DFT results

WP (space group P-6m2) (+2% uniaxial strain along [11-20]) was studied in GGA-PBE, where its volume equals 14.8 Å³/atom. Measurements on unstrained WP (Pnma) find a volume of 14.39 Å³/atom (diffraction).

FeNi$_2$O$_4$ (space group Fd$\bar{3}$m) (+1% equibiaxial strain in (001)) was studied in MACE-MPA-0 (machine-learned potential), where its volume equals 10.6 Å³/atom.

TaNb2C3 (space group Immm) (-1.5% uniaxial strain along [001]) was studied in PET-OMat-S (machine-learned potential), where its volume equals 11.3 Å³/atom.

Within SevenNet-l3i5 (machine-learned potential), rutile vanadium dioxide (remark: doubtful: it relaxed to a cell whose proportions differ from the given one's by over 8%) is found to have a volume of 10.3 Å³/atom. As measured, VO2 (P42/mnm) has a volume of 9.77 Å³/atom (diffraction).

Within GFN1-xTB (tight binding), B$_2$NP (space group R3m) is found to have a volume of 9.0 Å³/atom.

Within r²SCAN, Ge$_3$N$_2$O$_3$ (space group Cmc2$_1$) is found to have a volume of 10.8 Å³/atom.

Within r²SCAN, In$_3$AlP$_2$As$_2$ (space group Pmm2) (ordered variant in Pmm2) is found to have a volume of 25.6 Å³/atom.

Within Buckingham (force field), rutile titanium dioxide (space group P4$_2$/mnm) (at 2.5 GPa) is found to have a volume of 10.0 Å³/atom. As measured, TiO2 (P42/mnm) at ambient pressure has a volume of 10.39 Å³/atom (diffraction).